La₂CuS₄ [I4/mmm] | SevenNet-0 (machine-learned potential) | volume 21.9 Å³/atom; vs experiment: La2CuS4 (P21/c): volume 21.90 Å³/atom (diffraction)